DFT results

Formula	Symmetry	Case	Theory	Remark	Result	experiment
Zn$_{2}$PS$_{4}$	I$\bar{4}$2m	-	PBEsol	-	volume 19.7 A^3/atom	-
Rb$_{3}$BAs$_{2}$	C2/c	shear strain of +1.8% between the [001] and [010] directions	PBEsol	without LO-TO splitting	highest optical phonon frequency at Γ 973 cm-1	-
ordered MgS$_{0.2}$Se$_{0.8}$	Immm	-	r2SCAN	-	longest S bond length in the first coordination shell 2.707 Å	-
ZrRuAuZn	Pmmm	-	SevenNet-l3i5 (machine-learned potential)	-	K$_{0}$ 158 GPa	-
SrRu$_{2}$O$_{6}$	P$\bar{3}$1m	biaxially strained by -0.8% in the (10$\bar{1}$0) plane	GAM	-	calculated band gap 0.00 eV	unstrained SrRu2O6 (P-31m): band gap 0.4 eV (single crystal, 10 K, Ru L3 RIXS)
Cu$_{2}$CdSiTe$_{3}$Se	Cm	-	PBEsol	-	softest optical mode frequency at q = 0 (negative if unstable) 41.98 cm-1	-
Ge4MgSSe4	R3m	-	HISS	doubtful: it relaxed to a cell whose proportions differ from the given one's by over 8%	calculated band gap 1.17 eV	-
Ru2Co2Ni	P2/m	-	PBEsol	-	softest optical mode frequency at q = 0 (negative if unstable) 90.96 cm-1	-
Ta2GaSi	R3m	-	r2SCAN+rVV10	-	density of states within about 0.2 eV of the Fermi energy 0.620 states/eV per atom; mean Fermi velocity ⟨v$_{F}$⟩ 3.807 10⁵ m/s	-
Mn3Si	Pm-3n	-	PET-OMat-S (machine-learned potential)	-	softest optical mode frequency at q = 0 (negative if unstable) 174.0 cm-1	-
GaAlNP	Pmc2$_{1}$	-	PBEsol	without LO-TO splitting	highest optical phonon frequency at Γ 695 cm-1	-
Sc3InO	Pm-3m	-	vdW-DF3-opt2	-	density of states within about 0.2 eV of the Fermi energy 0.650 states/eV per atom	-